Calculated properties

## C15 YAl<sub>2</sub>
DFT-r2SCAN results
net magnetic moment: 0.00 μB per atom

## CrB-type ThPt
DFT-r2SCAN results
resistivity at 300 K: 14.8 μΩ cm

## berlinite (AlPO<sub>4</sub>)
DFT-r2SCAN results
density: 2.61 g/cm³
energy above competing phases: -81 meV/atom
cohesive energy: 5.92 eV/atom
experiment: density 2.618 g/cm³ (berlinite, calculated from X-ray cell)

## CaB<sub>2</sub>O<sub>4</sub>-I, compare: structure
RPBE results
volume in RPBE: 12.02 Å³ per atom
formation energy in RPBE: -2.574 eV per atom
experiment: volume 10.98 Å³/atom (diffraction), formation enthalpy -2031 kJ/mol (orthorhombic)

## BaGa<sub>3</sub>Sn in I4mm
DFT-r2SCAN results
phonon-limited resistivity at 300 K along the best direction: 14.41 μΩ cm
ratio of the highest to the lowest resistivity by direction: 8.07
phonon-limited resistivity at 77 K by Ziman's formula in r2SCAN: 4.13 μΩ cm
rise of the phonon-limited resistivity with temperature at 300 K in r2SCAN: 0.346 % per K
Drude lifetime of the electrons at 300 K in r2SCAN: 10.4 fs
plasma energy in r2SCAN: 4.80 eV

## NaTiO(PO<sub>4</sub>) in P2<sub>1</sub>/c
DFT-HSE06 results
computed least direct gap: 4.92 eV

## PbFCl-type LaSeF in P4/nmm
DFT-r2SCAN results
density: 6.35 g/cm³
energy above competing phases: 8 meV/atom
cohesive energy: 5.78 eV/atom

## NaSb(PO<sub>4</sub>)<sub>2</sub> in C2/m
DFT-r2SCAN results
net magnetic moment: 0.00 μB per atom

## SrHfN2 in P4/nmm
DFT-r2SCAN results
remark: or more
electron mass in the heaviest direction: 50 mₑ

## Li<sub>2</sub>ScAgB<sub>4</sub> in P-6m2
r2SCAN+rVV10 results
net magnetic moment: 0.00 μB per atom

## InOF in Fddd
DFT-r2SCAN results
density: 6.57 g/cm³
energy above competing phases: -29 meV/atom
cohesive energy: 4.34 eV/atom
experiment: density 6.6 g/cm³

## SiSeS in Cmmm
a calculation of effective masses (r2SCAN on HSE06's structure, without spin-orbit coupling) results
hole mass in the lightest direction: 1.13 mₑ
hole mass in the heaviest direction: 2.98 mₑ
density-of-states mass of the holes: 1.92 mₑ
holes' distance to the next band at their edge: 1.43 eV
holes' least distance to the next band, among the states near their edge: 1.18 eV

## KFeSe2 in C2/m
DFT-r2SCAN results
density: 3.64 g/cm³
energy above competing phases: 11 meV/atom
cohesive energy: 3.56 eV/atom

## ZrTc<sub>2</sub>Ga in Fm-3m
DFT-r2SCAN results
formation energy: -0.19 eV per atom

## LuOs<sub>2</sub>Ge<sub>2</sub> in I4/mmm
DFT-r2SCAN results
width of the hyperbolic range of photon energy: 0.00 eV
chroma C*: 2
lightness L*: 66
redness a*: 0.00
yellowness b*: -1
least plasma energy over polarisations: 3.92 eV

## BaMo<sub>2</sub>N<sub>4</sub> in P6<sub>3</sub>22, wavelength: 555, thickness: 200
DFT-PBEsol results
yellowness b*: -7
chroma C*: 23
share of sunlight that a flat surface absorbs: 55 %
transmittance of daylight through a film 200 nm thick: 4 %
width of the hyperbolic range of photon energy: 0.02 eV
contrast of the reflectance between polarisations at 555 nm: 6 points

## MoO<sub>3</sub> in Pmc2<sub>1</sub>
a learned potential, harmonic, on a structure that the potential relaxed and DFT didn't results
lowest optical phonon at Γ (negative if imaginary) by a learned potential: -48 cm⁻¹
highest phonon at Γ without the LO shift by a learned potential: 1019 cm⁻¹
lowest phonon among the waves that double the cell (negative if imaginary) by a learned potential: -53 cm⁻¹
most imaginary phonon (negative, or 0 if there is none) by a learned potential: -53 cm⁻¹
top of the phonon spectrum by a learned potential: 1031 cm⁻¹
experiment: MoO3 (Pnma): highest zone-centre phonon 1004 cm⁻¹ (298 K, b_u Mo-O1 stretch, infrared spectroscopy)

## shandite Ni<sub>3</sub>Sn<sub>2</sub>S<sub>2</sub>
DFT-r2SCAN results
plasma energy in r2SCAN: 3.34 eV
resistivity at 300 K of a square wire 8 nm wide in r2SCAN: 49.8 μΩ cm
phonon-limited resistivity at 77 K by Ziman's formula in r2SCAN: 6.24 μΩ cm
rise of the phonon-limited resistivity with temperature at 300 K in r2SCAN: 0.36 % per K
Drude lifetime of the electrons at 300 K in r2SCAN: 12.1 fs
ratio of the highest to the lowest resistivity by direction in r2SCAN: 2.38

## Ho<sub>3</sub>O<sub>4</sub>Cl in R-3m
r2SCAN+D4 results
formation energy: -3.79 eV per atom

## ZnGaAl in Cmcm
DFT-r2SCAN results
volume: 16.7 Å³ per atom

## K<sub>2</sub>Pt<sub>2</sub>B in I4cm
DFT-r2SCAN results
width of the clear window above the lowest plasmon: 0.05 eV
width of the hyperbolic range of photon energy: 0.17 eV
chroma C*: 8
lightness L*: 49
redness a*: 4
yellowness b*: -7

## MgB in P6<sub>3</sub>/mmc
DFT-r2SCAN results
formation energy: -0.12 eV per atom

## Ta<sub>2</sub>O<sub>4</sub>IBr in Amm2
r2SCAN+rVV10 results
lowest optical vibration: 44 cm⁻¹
highest vibration at Γ, with the longitudinal shift: 839 cm⁻¹
total width of the hyperbolic ranges: 532 cm⁻¹

## NaLi<sub>2</sub>Au<sub>4</sub> in I4/mmm
DFT-r2SCAN results
net magnetic moment: 0.00 μB per atom